First-principles data

Zn₃Cd₃Se₂Te₄ (space group Cm, no. 8)
functional: Stillinger-Weber (force field)
shear modulus (Hill average): 24.86 GPa
Young's modulus (Hill average): 64.92 GPa
Poisson's ratio (Hill average): 0.306
longitudinal speed of sound in a polycrystal: 3.934 km/s
transverse speed of sound in a polycrystal: 2.081 km/s
elastic Debye temperature: 225.5 K

In₂Sc₂O (space group R-3m, no. 166)
functional: DFT (PBEsol)
bulk modulus: 90 GPa

SnZrO₄ (space group Cmmm, no. 65), P = 4 GPa
functional: optB88-vdW
remark: without LO-TO splitting
highest zone-center phonon: 764 cm-1

AlTi₃CN (space group P-3m1, no. 164)
functional: DFT (PBEsol)
resistivity at 300 K: 39 μΩ cm
expt.: AlTi3CN (MAX phase, P63/mmc): resistivity = 40 μΩ cm (300 K, residual resistivity ratio 1.5)

titanium dioxide (space group Pnma, no. 62)
functional: DFT (PBEsol)
formation energy: -3.1 eV/atom
expt.: TiO2 (P42/mnm): formation enthalpy = -943.9 kJ/mol (298 K, CODATA review of thermochemical data)

AgTeF₆ (space group Fm-3m, no. 225)
functional: DFT (PBEsol)
calculated band gap: 0.0 eV

SnIn₂I₄ (space group C2/m, no. 12)
functional: DFT (PBEsol)
lattice constant a: 16.71 Å
lattice constant b: 4.490 Å
lattice constant c: 9.110 Å
density: 4.754 g/cm³
mean distance to the nearest neighbour: 3.187 Å
β of the conventional cell: 119.0 °

ordered Mg₀.₂₅Cd₀.₂₅Zn₀.₅S (space group R3m, no. 160), uniaxial strain ∥ [11-20]: -1.2%
functional: SevenNet-l3i5 (machine-learned potential)
energy relative to the unstrained cell: 0.611 meV/atom
uniaxial stress, positive in tension: -0.730 GPa

ScBaLiP₂ (space group I-4m2, no. 119)
functional: DFT (PBEsol)
lowest optical phonon at the zone centre (negative if imaginary): 75.38 cm⁻¹

AgCu₂W (space group P4/mmm, no. 123)
functional: DFT (PBEsol)
formation energy: 0.2 eV/atom

LaBaNO (space group Cm, no. 8)
functional: DFT (PBEsol)
remark: doubtful: it relaxed to a cell whose proportions differ from the given one's by over 8%
volume: 19 Å³/atom

Ni2ZnGe (space group Fm-3m)
functional: DFT (PBEsol)
volume: 12 Å³/atom

ordered PbGe₀.₂₅Sn₀.₇₅ (space group Cm, no. 8)
functional: HSE06 hybrid DFT
remark: without LO-TO splitting
highest zone-center phonon: 189 cm-1

Cu₂WTi₃ (space group P4/mmm, no. 123)
functional: DFT-LDA
density of states within about 0.2 eV of the Fermi level: 1.196 states/eV per atom

zinc silicate (space group I-42m, no. 121), uniaxial strain ∥ [001]: +1%
functional: r2SCAN meta-GGA
volume: 12 Å³/atom
expt.: unstrained Zn2SiO4 (R-3): volume = 12.52 Å³/atom (diffraction)

ordered Mg₀.₅Zn₀.₅RbF₃ (space group Fm-3m, no. 225)
functional: vdW-DF3-opt1
calculated band gap: 5.6 eV

Sn₂AuNi₂ (space group P3m1, no. 156), P = 12 GPa
functional: r2SCAN meta-GGA
lowest optical phonon at the zone centre (negative if imaginary): 85.27 cm⁻¹

Y₆SbO₁₂ (space group R-3, no. 148)
functional: r2SCAN meta-GGA
density: 5.455 g/cm³
mean distance to the nearest neighbour: 2.128 Å
lattice constant a: 9.803 Å
lattice constant c: 9.297 Å
mean distance from the Sb site to its 6 nearest neighbours: 2.003 Å

Nb₂Si (space group P6₃/mmc, no. 194)
functional: DFT (PBEsol)
volume: 16 Å³/atom

Al₆GaBN₈ (space group F-43m, no. 216), P = 4.5 GPa
functional: PBE0
calculated band gap: 5.2 eV

omega-phase titanium, uniaxial strain ∥ [1-100]: +1.2%
functional: HSE06 hybrid DFT
volume: 17 Å³/atom
expt.: unstrained Ti (P63/mmc): volume = 17.66 Å³/atom (diffraction)

CdZn4S3Te2 (space group R3m)
functional: r2SCAN meta-GGA
calculated smallest direct gap: 0.829 eV

ordered Hf₀.₅Zr₀.₅SiO₄ (space group I-4, no. 82), (001) plane strained biaxially by -1.2%
functional: HSE06 hybrid DFT
calculated band gap: 6.2 eV

SnCd₃S₄ (space group I-42m, no. 121)
functional: r2SCAN meta-GGA
density: 4.435 g/cm³
mean distance to the nearest neighbour: 2.580 Å
lattice constant a: 6.042 Å
lattice constant c: 11.98 Å
mean distance from the S site to its 4 nearest neighbours: 2.613 Å

spinel magnesium orthogermanate, uniaxial strain ∥ [001]: +3%
functional: vdW-DF2
energy relative to the unstrained cell: 5.456 meV/atom
uniaxial stress, positive in tension: 5.548 GPa

Hf₃S₃SeTe₂ (space group P31m, no. 157), under +3.38% shear between [11-20] and [0001]
functional: r2SCAN+D3(BJ)
remark: without LO-TO splitting
highest zone-center phonon: 291 cm-1

NiTaSi (space group F-43m, no. 216), P = 20 GPa
functional: LAK
density of states within about 0.2 eV of the Fermi level: 0.612 states/eV per atom
mean Fermi velocity: 4.335 10⁵ m/s

strontium titanate (space group P2₁/m, no. 11)
functional: DFT-LDA
calculated band gap: 4.0 eV
expt.: SrTiO3 (Pm-3m): band gap = 3.2 eV (bulk)

cubic double perovskite TaScBa₂O₆
functional: HSE06 hybrid DFT
volume: 14 Å³/atom

HgBeGeTe₄ (space group I-4, no. 82)
functional: v2-sregTM
hole mass (harmonic mean over directions): 0.185 m_e

Hg2ZnSSe2 (space group Cm)
functional: TPSSh
volume: 26 Å³/atom

γ-CuTi-type AgTi
functional: r2SCAN meta-GGA
lowest optical phonon at the zone centre (negative if imaginary): 92.41 cm⁻¹